formula, symmetry, observed, method, remark, result
tetragonal Mo2NbO6, "P4_2nm, #102", -, r2SCAN+U, -, bandgap pressure coefficient α_P -6.4 meV/GPa; calculated volume deformation potential of the band gap a_V 1.48 eV; calculated volume deformation potential of the minimum direct band gap 1.62 eV; fractional change in magnetic moment per fractional change in volume 0.30; bulk modulus of elasticity 232 GPa
tetragonal Cu2F8Zn, "P4/mcc, #124", -, r2SCAN, -, bandgap pressure coefficient α_P -13.0 meV/GPa; calculated volume deformation potential of the band gap a_V 0.58 eV; calculated volume deformation potential of the minimum direct band gap 1.08 eV; bulk modulus of elasticity 44.8 GPa
tetragonal Cl9CsMn4, "I4_1/a, #88", -, r2SCAN+U+rVV10, -, bandgap pressure coefficient α_P -81.7 meV/GPa; calculated volume deformation potential of the band gap a_V 1.89 eV; calculated volume deformation potential of the minimum direct band gap 1.70 eV; fractional change in magnetic moment per fractional change in volume 0.04; bulk modulus of elasticity 23.2 GPa
orthorhombic Ba2Sb2Sn, "Cmc2_1, #36", -, r2SCAN+rVV10, -, bandgap pressure coefficient α_P -24.5 meV/GPa; calculated volume deformation potential of the band gap a_V 0.77 eV; calculated volume deformation potential of the minimum direct band gap -0.69 eV; bulk modulus of elasticity 31.4 GPa
orthorhombic MgO3Zn2, "Imm2, #44", -, r2SCAN, -, bandgap pressure coefficient α_P 16.9 meV/GPa; calculated volume deformation potential of the band gap a_V -2.38 eV; calculated volume deformation potential of the minimum direct band gap -2.38 eV; bulk modulus of elasticity 141 GPa
olivine-type GeNaO4Tb, -, -, r2SCAN, 4f levels left out, bandgap pressure coefficient α_P 34.4 meV/GPa; calculated volume deformation potential of the band gap a_V -3.30 eV; calculated volume deformation potential of the minimum direct band gap -3.76 eV; bulk modulus of elasticity 96.0 GPa
triclinic CoMgO3, "P-1, #2", -, r2SCAN+U, -, bandgap pressure coefficient α_P -3.2 meV/GPa; calculated volume deformation potential of the band gap a_V 0.59 eV; calculated volume deformation potential of the minimum direct band gap 0.84 eV; fractional change in magnetic moment per fractional change in volume 0.87; bulk modulus of elasticity 183 GPa
tetragonal CaF6Mn2, "P4_2/mnm, #136", -, r2SCAN+U, -, bandgap pressure coefficient α_P -24.9 meV/GPa; calculated volume deformation potential of the band gap a_V 2.11 eV; fractional change in magnetic moment per fractional change in volume 0.06; bulk modulus of elasticity 84.9 GPa
K2ZnTe2, Ibam, -, r2SCAN+rVV10, -, bandgap pressure coefficient α_P -39.6 meV/GPa; calculated volume deformation potential of the band gap a_V 0.83 eV; calculated volume deformation potential of the minimum direct band gap 0.48 eV; bulk modulus of elasticity 20.9 GPa
TlSrTaS4, P21/m, -, r2SCAN+rVV10, -, bandgap pressure coefficient α_P -59.1 meV/GPa; calculated volume deformation potential of the band gap a_V 1.43 eV; calculated volume deformation potential of the minimum direct band gap 1.39 eV; bulk modulus of elasticity 24.2 GPa
monoclinic O7P2Sb, "P2_1/c, #14", -, r2SCAN, -, bandgap pressure coefficient α_P 79.8 meV/GPa; calculated volume deformation potential of the band gap a_V -3.79 eV; calculated volume deformation potential of the minimum direct band gap -4.32 eV; bulk modulus of elasticity 47.5 GPa
rhombohedral CsNbF6 (cesium hexafluoroniobate(V)), "R-3, #148", -, r2SCAN, -, bandgap pressure coefficient α_P -7.9 meV/GPa; calculated volume deformation potential of the band gap a_V 0.11 eV; calculated volume deformation potential of the minimum direct band gap 0.26 eV; bulk modulus of elasticity 14.0 GPa
V9Se8, P1, -, r2SCAN, -, bandgap pressure coefficient α_P 0.8 meV/GPa; calculated volume deformation potential of the band gap a_V -0.05 eV; calculated volume deformation potential of the minimum direct band gap 0.56 eV; fractional change in magnetic moment per fractional change in volume 0.92; bulk modulus of elasticity 58.0 GPa
hexagonal AsTe3V3, "P6_3/m, #176", -, r2SCAN, -, bandgap pressure coefficient α_P 33.4 meV/GPa; calculated volume deformation potential of the band gap a_V -1.42 eV; calculated volume deformation potential of the minimum direct band gap -1.84 eV; fractional change in magnetic moment per fractional change in volume 0.90; bulk modulus of elasticity 42.6 GPa
cubic BeO (beryllia), "Pm-3n, #223", "BeO (wurtzite (B4), P63mc): bulk modulus = 249 GPa (300 K, ultrasonic)", r2SCAN, -, bandgap pressure coefficient α_P 18.8 meV/GPa; calculated volume deformation potential of the band gap a_V -3.39 eV; calculated volume deformation potential of the minimum direct band gap -3.39 eV; bulk modulus of elasticity 180 GPa
triclinic La2MoO10Se2, "P-1, #2", -, r2SCAN, -, bandgap pressure coefficient α_P -19.4 meV/GPa; calculated volume deformation potential of the band gap a_V 1.21 eV; calculated volume deformation potential of the minimum direct band gap 1.07 eV; bulk modulus of elasticity 62.4 GPa
monoclinic Ba2S8Zr3, "C2/m, #12", -, r2SCAN+rVV10, -, bandgap pressure coefficient α_P -13.6 meV/GPa; calculated volume deformation potential of the band gap a_V 0.71 eV; calculated volume deformation potential of the minimum direct band gap 1.24 eV; bulk modulus of elasticity 52.1 GPa
triclinic C10H14CoN8O2, "P-1, #2", -, r2SCAN+rVV10, -, bandgap pressure coefficient α_P -22.6 meV/GPa; calculated volume deformation potential of the band gap a_V 0.34 eV; calculated volume deformation potential of the minimum direct band gap 0.22 eV; fractional change in magnetic moment per fractional change in volume 0.01; bulk modulus of elasticity 14.9 GPa
MgAlON, Pca21, -, r2SCAN, -, bandgap pressure coefficient α_P 39.3 meV/GPa; calculated volume deformation potential of the band gap a_V -6.34 eV; calculated volume deformation potential of the minimum direct band gap -6.34 eV; bulk modulus of elasticity 161 GPa
YBe2B4O8(BO3), Pna21, -, r2SCAN, -, bandgap pressure coefficient α_P 23.4 meV/GPa; calculated volume deformation potential of the band gap a_V -2.68 eV; calculated volume deformation potential of the minimum direct band gap -2.66 eV; bulk modulus of elasticity 114 GPa
cubic Ca6O8Ti, "Fm-3m, #225", -, r2SCAN, -, bandgap pressure coefficient α_P 7.4 meV/GPa; calculated volume deformation potential of the band gap a_V -0.86 eV; calculated volume deformation potential of the minimum direct band gap -0.86 eV; bulk modulus of elasticity 115 GPa
Ba2CeNbO6, C2/m, -, r2SCAN+U, -, bandgap pressure coefficient α_P -37.2 meV/GPa; calculated volume deformation potential of the band gap a_V 4.88 eV; calculated volume deformation potential of the minimum direct band gap 4.83 eV; fractional change in magnetic moment per fractional change in volume 0.04; bulk modulus of elasticity 131 GPa
orthorhombic Ag2F4Zn, "Pbam, #55", -, r2SCAN, -, bandgap pressure coefficient α_P -4.0 meV/GPa; calculated volume deformation potential of the band gap a_V 0.24 eV; calculated volume deformation potential of the minimum direct band gap -0.48 eV; bulk modulus of elasticity 58.8 GPa
orthorhombic OF2 (oxygen difluoride), "Pnma, #62", -, r2SCAN+rVV10, -, bandgap pressure coefficient α_P -156 meV/GPa; calculated volume deformation potential of the band gap a_V 1.56 eV; calculated volume deformation potential of the minimum direct band gap 1.44 eV; bulk modulus of elasticity 10.0 GPa